First-principles data

formula  symmetry  case  functional  V/N [Å^3/atom]  experiment
2H-ZnS  -  -  r2SCAN+D3(BJ)-ATM  19  volume = 19.81 Å³/atom (diffraction)
MoNbS4  R3m  -0.8% uniaxial strain along [1-100]  DFT (LDA)  17  -
SnGe2Se3  P-3m1  -  DFT (PBE)  24  -
ZrHfSi2O8  P1  -  MACE-MPA-0 (machine-learned potential)  22  -